Calculations on Cu$_2$ZnSnSe$_2$S$_2$ (#113) (superlattice, 2/2 stacking) with GGA-PBEsol yield a mean lattice thermal conductivity at 300 K of 7.868 W/(m K), a lattice thermal conductivity across the c axis at 300 K of 8.358 W/(m K), a lattice thermal conductivity along the c axis at 300 K of 6.887 W/(m K) and a mean lattice thermal conductivity at 300 K with a single isotope of each element of 7.981 W/(m K).
Calculations on Mg$_2$Cd$_3$Te$_5$ (#160) (under biaxial strain of -1% in the (10$\bar{1}$0) plane) with HSE yield a lattice constant c of 55.83 Å, a density of 4.951 g/cm³, a mean distance to the nearest neighbour of 2.804 Å, a shortest distance from Te to its first shell of neighbours of 2.785 Å, a longest distance from Te to its first shell of neighbours of 2.834 Å and a strain normal to the (10-10) plane of 0.960 %.
Calculations on Zr$_6$NiIn$_2$ (#189) with OFR2 yield a volume of 21.1 Å³ per atom.
With r²SCAN, we obtain for Ta$_2$PtAl$_3$ (#156) an energy of formation of -0.26 eV per atom.
With GGA-PBEsol, we obtain for Ba$_2$AuIn$_3$ (#8) (pressurized to 2 GPa) a lowest optical phonon at the zone centre (negative if imaginary) of 49.28 cm⁻¹.
Calculations on SnCSi (#44) (under biaxial strain of -1.2% in the (001) plane) with CHGNet 0.3.0 (machine-learned potential) yield a volume of 17.2 Å³ per atom.
With HSE, we obtain for Cu2InGaSe2S2 (Fmm2) (-2.25% uniaxial strain along [010], other dimensions held) a theoretical band gap of 1.20 eV. Measurements on Cu2InGaSe2S2 (alloy, I-42d) find a band gap of 1.56 eV (nanostructure, 295 K, optical absorption).
Calculations on SrZrPt$_2$Zn$_2$ (#164) with HSE yield a theoretical band gap of 0.00 eV.
With PET-MAD-S 1.6 (machine-learned potential), we obtain for CsRbLi$_3$I$_5$ (#8) a transverse speed of sound in a polycrystal of 1.240 km/s and an elastic Debye temperature of 123.0 K.
Calculations on TiNb$_5$W$_2$Al$_4$ (#107) (under +2.4% shear between [110] and [001]) with r²SCAN yield a mean distance to the nearest neighbour of 2.767 Å, a shortest distance from Ti to its first shell of neighbours of 2.770 Å and a longest distance from Ti to its first shell of neighbours of 3.355 Å.
With r²SCAN, we obtain for ZrIrZnIn (F-43m) (+2% uniaxial strain along [110], other dimensions held) a lowest optical phonon at the zone centre (negative if imaginary) of 85.51 cm⁻¹.
With r²SCAN+D4, we obtain for Ra$_4$SO$_3$ (#12) a theoretical band gap of 1.89 eV.
Calculations on LiScSn2O6 (R3) (+2.4% uniaxial strain along [0001]) with GGA-PBEsol yield a theoretical smallest direct gap of 2.628 eV.
With PET-OMat-S (machine-learned potential), we obtain for NaAlSnTe3Se (P1) a shear modulus (Hill average) of 6.74 GPa, a Young's modulus (Hill average) of 17.53 GPa, a highest zone-centre vibration of the computed cell of 341.5 cm⁻¹, an energy of mixing from NaAlSnSe4 and NaAlSnTe4 in the I-4 structure of 0.792 meV/atom, a Poisson's ratio (Hill average) of 0.300 and a longitudinal speed of sound in a polycrystal of 2.408 km/s.
With SCAN+rVV10, we obtain for Sn4GeSi3 (R3m) (+4.5% shear strain between [1-100] and [0001]) (remark: doubtful) a density of states within about 0.2 eV of the Fermi level of 0.192 states/eV per atom.
Calculations on CdHgZn$_2$S$_4$ (#8) with GGA-PBEsol (remark: without LO-TO splitting) yield a top optical phonon of 317 cm⁻¹.